DFT results

With PET-OMat-S (machine-learned potential), we obtain for cubic Y2BiSe (#227) a longitudinal speed of sound in a polycrystal of 3.912 km/s, a transverse speed of sound in a polycrystal of 2.146 km/s and an elastic Debye temperature of 235.1 K. With PET-OMAD-S (machine-learned potential), we obtain for cubic TiIrCu4 (#216) a longitudinal speed of sound in a polycrystal of 5.069 km/s, a transverse speed of sound in a polycrystal of 2.495 km/s and an elastic Debye temperature of 361.7 K. With PET-OMat-S (machine-learned potential), we obtain for cubic TaW2Rh (#225) a longitudinal speed of sound in a polycrystal of 4.382 km/s, a transverse speed of sound in a polycrystal of 2.021 km/s and an elastic Debye temperature of 268.1 K. Experimentally, YSn3 (Pm-3m) has a Debye temperature of 210 K (calorimetric). Calculations on cubic YSn3 with MACE-MPA-0 (machine-learned potential) yield a longitudinal speed of sound in a polycrystal of 3.473 km/s, a transverse speed of sound in a polycrystal of 1.606 km/s and an elastic Debye temperature of 181.1 K. Calculations on cubic ScHfAl4 (#216) with PET-OMAD-S (machine-learned potential) yield a longitudinal speed of sound in a polycrystal of 6.106 km/s, a transverse speed of sound in a polycrystal of 3.750 km/s and an elastic Debye temperature of 476.7 K. Calculations on cubic IrIn4 (#229) with PET-OMat-S (machine-learned potential) yield a longitudinal speed of sound in a polycrystal of 3.487 km/s, a transverse speed of sound in a polycrystal of 1.857 km/s and an elastic Debye temperature of 211.1 K. With GGA-PBEsol, we obtain for orthorhombic FeCo3Ni2 (#65) a longitudinal speed of sound in a polycrystal of 6.386 km/s, a transverse speed of sound in a polycrystal of 3.438 km/s and an elastic Debye temperature of 521.0 K. With SevenNet-0 (machine-learned potential), we obtain for cubic Ir7Cd (#225) a longitudinal speed of sound in a polycrystal of 4.431 km/s, a transverse speed of sound in a polycrystal of 1.881 km/s and an elastic Debye temperature of 256.4 K. Calculations on cubic RhSn2 (#225) with PET-MAD-S 1.6 (machine-learned potential) yield a longitudinal speed of sound in a polycrystal of 3.991 km/s, a transverse speed of sound in a polycrystal of 1.916 km/s and an elastic Debye temperature of 232.0 K. Calculations on cubic IrPd7 (#225) with SevenNet-l3i5 (machine-learned potential) yield a longitudinal speed of sound in a polycrystal of 4.595 km/s, a transverse speed of sound in a polycrystal of 2.179 km/s and an elastic Debye temperature of 294.1 K. Calculations on Ga2Al2B3N7 (Imm2) with GGA-PBEsol yield a longitudinal speed of sound in a polycrystal of 10.31 km/s, a transverse speed of sound in a polycrystal of 6.096 km/s and an elastic Debye temperature of 983.2 K. With SevenNet-l3i5 (machine-learned potential), we obtain for cubic RhMn (#221) a longitudinal speed of sound in a polycrystal of 5.510 km/s, a transverse speed of sound in a polycrystal of 2.752 km/s and an elastic Debye temperature of 380.9 K. With PET-OMat-S (machine-learned potential), we obtain for cubic Mo3Fe (#223) a longitudinal speed of sound in a polycrystal of 5.771 km/s, a transverse speed of sound in a polycrystal of 3.172 km/s and an elastic Debye temperature of 430.6 K. When UPtSn (F-43m) is measured, the Debye temperature is 185 K (MgAgAs type). Calculations on UPtSn (F-43m) with MACE-MPA-0 (machine-learned potential) yield a longitudinal speed of sound in a polycrystal of 3.525 km/s, a transverse speed of sound in a polycrystal of 1.770 km/s and an elastic Debye temperature of 202.6 K. With MACE-MPA-0 (machine-learned potential), we obtain for cubic V6PdGa (#200) a longitudinal speed of sound in a polycrystal of 5.240 km/s, a transverse speed of sound in a polycrystal of 2.550 km/s and an elastic Debye temperature of 356.5 K.